DFT results

compound	space group	measured	method	result
YTlSe2	R-3m, No. 166	-	HSE06 hybrid DFT	computed Eg^dir 2.60 eV
MgCaLi2F6	R-3, No. 148	-	r2SCAN meta-GGA	crystal density 2.72 g cm⁻³; atomisation energy per atom 4.87 eV atom⁻¹
SiH3F	P21/c, No. 14	-	r2SCAN+D4	magnetic moment 0.00 Bohr magnetons per atom
ZnCs2BrCl3	Pnma, No. 62	-	HSEsol	computed VBM–CBM gap 5.81 eV
Mn2O5P	C2/c, No. 15	-	r2SCAN+U	formation energy from the elements -2.30 eV atom⁻¹
C3H3S2I	Fmm2, No. 42	-	r2SCAN+D4	average volume per atom 20.0 Å3/atom
Ni4Fe3As4	I-42m, No. 121	-	r2SCAN meta-GGA	average volume per atom 15.1 Å3/atom
HgAgKTeSe	Cmc21, No. 36	-	G₀W₀@r2SCAN (with r2SCAN's spin-orbit coupling added)	computed G0W0+SOC direct band gap 1.87 eV; computed Eg,dir − Eg (G0W0+SOC) 0.00 eV
TeO2	P212121, No. 19	TeO2 (α, P41212): optical gap = 3.75 eV	HSE06 hybrid DFT	computed VBM–CBM gap 4.26 eV
RuNb3S6	P6322	-	DFT-LDA	crystal density 5.82 g cm⁻³; total DOS at the Fermi energy 0.49 per eV per atom
Cs2SiTe3	C2/m, No. 12	-	GGA-PBE	formation energy from the elements -0.66 eV atom⁻¹
UBiTe	I4/mmm, No. 139	UBiTe (P4/nmm): saturation moment per atom = 0.7333 μB (single crystal, along c, 2 K, VSM magnetisation against field)	r2SCAN+rVV10	largest site-resolved magnetic moment 2.76 Bohr magnetons; μ_0M_s 0.00 T; abs((N_↑ − N_↓)/(N_↑ + N_↓)) at EF 0.0 %; energy advantage of parallel spin alignment over the best alternative arrangement -5.3 meV per magnetic atom
Ru2SiB2	I4/mmm	-	r2SCAN meta-GGA	computed VBM–CBM gap 0.00 eV
Ca2LiN3	P63/mmc, No. 194	-	GGA-PBE	crystal density 2.60 g cm⁻³; signed distance to the hull of all other phases (positive above) -23 meV/atom; atomisation energy per atom 4.13 eV atom⁻¹; total DOS at the Fermi energy 0.28 per eV per atom
MnO2	P-3m1, No. 164	MnO2 (phase not stated): density = 5 g/cm³ (298 K)	r2SCAN+U	crystal density 5.17 g cm⁻³; signed distance to the hull of all other phases (positive above) 76 meV/atom
ZrMnN	P4/mmm, No. 123	-	r2SCAN+rVV10	computed VBM–CBM gap 0.00 eV
ZnTl2Br4	P21/m, No. 11	-	DD-r2SCANH with spin-orbit coupling	computed VBM–CBM gap 4.67 eV
Ga4Au5Co3	P4/mmm, No. 123	-	r2SCAN meta-GGA	computed VBM–CBM gap 0.00 eV
MnCuRbF6	I-4m2, No. 119	-	r2SCAN+U	crystal density 4.00 g cm⁻³; signed distance to the hull of all other phases (positive above) 38 meV/atom
K3CrMn2P3	Pmmn	-	r2SCAN meta-GGA	formation energy from the elements -0.61 eV atom⁻¹
WLu2CeO6	R3, No. 146	-	r2SCAN meta-GGA	largest site-resolved magnetic moment 1.30 Bohr magnetons; μ_0M_s 0.00 T; energy advantage of parallel spin alignment over the best alternative arrangement -6 meV per magnetic atom
Li4SrTe3	R-3m	-	GGA-PBE	magnetic moment 0.00 Bohr magnetons per atom
La3YN4	R-3m	-	r2SCAN meta-GGA	G 80 GPa; Young's modulus (Y) 201 GPa
Al2La2I	P63/mmc, No. 194	-	GGA-PBE	magnetic moment 0.00 Bohr magnetons per atom